Formula	Symmetry	Case	Functional	Remark	Result	lab value
Zr2TiPtS8	P2/m	+1.2% uniaxial strain along [010]	HSE06+D3	-	volume 21.4 Å³ per atom	-
CO2	P42/mnm	at 8 GPa	DSH	-	calculated smallest direct gap 12.17 eV	-
CuAu-ordered copper indium sulfide	-	-	PET-OMat-S (machine-learned potential)	-	lowest optical phonon at the zone centre (negative if imaginary) 63.89 cm⁻¹	-
NaAlSiTe4	I-4, tetragonal	-	vdW-DF2	-	energy of formation -0.46 eV per atom	-
SnO2	C2/m	-	r2SCAN	-	volume 12.8 Å³ per atom	SnO2 (P42/mnm): volume = 11.92 Å³/atom (diffraction)
PbAuBiSe3	P21/m	-	PBEsol	doubtful	lattice constant a 8.360 Å; lattice constant b 4.221 Å; lattice constant c 9.301 Å	-
Y4SnBiS2	P2/m, monoclinic	-	PBEsol	-	lowest optical phonon at the zone centre (negative if imaginary) 64.70 cm⁻¹	-
Cr3AlB4	Pmmm, orthorhombic	-	r2SCAN	-	calculated band gap 0.00 eV	-
Ti2SiGeO8	Pmma	-	N12	doubtful: it includes the strain energy of another functional's geometry	energy of formation -2.55 eV per atom	-
Pt3Nb2S8	P-3m1, trigonal	-	HSE06+D3(BJ)	-	calculated smallest direct gap 2.734 eV	-
CsBiCl6	R-3m, rhombohedral	-	HSE06	-	calculated smallest direct gap 1.995 eV	-
Ti3Te4	P63/m, hexagonal	-	r2SCAN	-	density of states within about 0.4 eV of the Fermi level 0.706 states/eV per atom	-
PuOs2Sn2	I4/mmm	-	PET-OMat-S (machine-learned potential)	-	energy of formation 0.25 eV per atom	-
Ba2Pd2SeS3	C2	-	rSCAN	doubtful: it includes the strain energy of another functional's geometry	energy relative to the Pm order -1.823 meV/atom	-
Ag2MgZrSeS3	Pm, monoclinic	-	r2SCAN	without LO-TO splitting	top optical phonon 385 cm⁻¹	-
VCrIr10	Imm2, orthorhombic	-	SG4	-	volume 13.7 Å³ per atom	-
wolframite-type iron tungstate	-	+1.5% biaxial strain in the (001) plane	PBEsol	-	density of states within about 0.4 eV of the Fermi level 0.473 states/eV per atom; spin polarisation near the Fermi level -99.83 %; largest spin moment on one atom 3.550 μB; energy relative to the unstrained cell 3.514 meV/atom; mean in-plane stress, positive in tension 3.830 GPa	unstrained FeWO4 (P2/c): ordered moment = 4.75 μB (for Fe, 30 K, neutron powder diffraction)
MnFe2Co4Pt2	P3m1, trigonal	-	HSE06	doubtful: the cells may be in different spin or electronic states, so their differences needn't come from the stated change	net moment 2.05 μB per atom	-
Ba2Ag4CuGe3	P-4m2, tetragonal	+1.5% biaxial strain in the (001) plane, other dimensions held	r2SCAN	-	calculated band gap 0.00 eV	-
In3Ga2P2As3	Imm2, orthorhombic	-	HSE06	-	calculated smallest direct gap 0.998 eV	-
C2CdN2Se2	C2/m, monoclinic	at 0.5 GPa	rVV10	-	volume 20.0 Å³ per atom	-
CuMoO4 (copper molybdate)	C2/c, monoclinic	-	vdW-DF	-	calculated band gap 0.00 eV	-
Au2CdZn	I4/mmm, tetragonal	-	HSE06	-	calculated band gap 0.00 eV	-
Cs2SiCl5Br	I4mm, tetragonal	-	mBEEF	doubtful	hole mass (harmonic mean over directions) 2.113 m_e	-
C9H11ClN2O	P-1, triclinic	at 1 GPa	HSE06+D3	doubtful	hole mass (harmonic mean over directions) 1.666 m_e	-
VRh	P4/mmm, tetragonal	-	SCAN+rVV10	-	density of states within about 0.2 eV of the Fermi level 1.011 states/eV per atom; mean Fermi velocity 4.563 10⁵ m/s	-
Pt6GaSn	Fm-3m, cubic	at 9 GPa	HSE06	-	calculated band gap 0.00 eV	-
Ca2ZnS3	P-3m1	-	DD-PBE0	-	calculated smallest direct gap 3.986 eV	-
BaMn2F6	P-31m	on the lattice of SrMn2F6	PBEsol	-	largest spin moment on one atom 4.537 μB; magnetocrystalline anisotropy (positive for an easy axis) 0.005 meV/atom; magnetocrystalline anisotropy per volume (positive for an easy axis) 0.051 MJ/m³; orbital moment of the most magnetic element 0.000 μB	-
GaAl3P2As2	C2, monoclinic	-	SevenNet-l3i5 (machine-learned potential)	-	energy relative to the Amm2 order 0.294 meV/atom	-
SrNb2O6 (strontium metaniobate)	P-31m, trigonal	-	mBJ	doubtful	hole mass (harmonic mean over directions) 1.596 m_e	-
TaNbC2	C2/m, monoclinic	R-3m order	r2SCAN	-	volume 11.2 Å³ per atom	-